Computed values

Cu2 Ga2 S1 Te3 [C2]; DFT-r2SCAN; ion-clamped dielectric constant (r²SCAN) 10.68
indium tin telluride (In2SnTe) [I-42d]; r2SCAN+rVV10; elongation of the equilibrium morphology 1.08; particle flatness (Wulff model) 1; proportion of the equilibrium particle surface occupied by the dominant facet type 36 %; surface energy weighted by Wulff facet area fractions 0.514 J/m2; formation energy at a particle size of 5 nm -0.055 eV/atom; degree of sphericity of the equilibrium crystal habit 0.96
lanthanum aluminum antimonide (La2AlSb4) [P-4m2]; r2SCAN+rVV10; direction-averaged CLTE at room temperature (full QHA with r2SCAN) 11.2 ppm/K; degree of cancellation of the positive thermal expansivity contribution by negative-γ phonon modes at room temperature (r2SCAN meta-GGA) 2 %
CsFe(SO4)2 [P-3]; r2SCAN+U; calculated band gap after filling with lithium 3.62 eV
full-Heusler LiIrGa2; r2SCAN+rVV10; volume 13.6 Å3/atom; vs experiment: volume 13.53 Å³/atom (diffraction)
Rb2Sn2(NH3) [P21/c], neutral Sn vacancy, Sn-rich; r2SCAN+rVV10; formation energy 1.63 eV
Mn3Fe intermetallic [Pmmm]; DFT-r2SCAN; bulk modulus 85 GPa
magnesium aluminum silicide (MgAl2Si2) [P-3m1], (0001) slab; DFT-r2SCAN; r2SCAN-calculated fluorine adsorption energy ΔE_F -2.353 eV
yttrium manganese silicide (YMn2Si2) [I4/mmm]; DFT-r2SCAN; largest atomic magnetic moment 2.38 Bohr magnetons; saturation magnetic polarisation Js 0.00 T; Fermi-level spin polarization magnitude 0.00 %; E(lowest non-FM order) − E(FM) -28 meV per magnetic atom; vs experiment: ordered moment 2.4 μB (for Mn)
titanium tin oxide (TiSnO4) [I41md], (100) slab; DFT-r2SCAN; IP 7.91 eV
barium samarium oxide (BaSm2O4) [Pnma]; DFT-r2SCAN (remark: no self-trapped carrier was found); stabilization energy due to electron self-trapping 0.00 eV
O5 Si1 W1 [Cc]; DFT-r2SCAN; rigidity modulus 47 GPa; Young's modulus 115 GPa
As3 Ge1 In1 Zn1 [I-42d]; r2SCAN+rVV10; formation enthalpy -0.24 eV/atom
Zr5Sn3 [P63/mcm]; r2SCAN+rVV10, Reuss's bound at 300 K; r2SCAN-calculated K_Reuss at room temperature 110.0 GPa
scandium gallium germanide (Sc3Ga2Ge3) [Cmcm]; DFT-r2SCAN; rigidity modulus 50 GPa; Young's modulus 126 GPa
Fe19 O48 Si12 [P-1], neutral O vacancy (VO); DFT-r2SCAN; vacancy-induced change in total magnetic moment -0.22 Bohr magnetons